UCoAl$_{4}$ (P-62m), uniaxial strain ε = +1% along [0001] by PBEsol -> a 9.017 Å, c lattice constant 4.101 Å, crystallographic density D$_{x}$ 6.985 g/cm3, mean NN distance 2.539 Å, d$_{min}$(Co–first shell) 2.325 Å, distance from Co to its farthest first-shell neighbor 2.730 Å [observed: unstrained UCoAl4 (P-62m): a = 9.161, c = 4.114 Å (293 K, diffraction)]
CsNaZn$_{2}$P$_{2}$ (P4mm) by vdW-DF2 -> calculated energy band gap 0.36 eV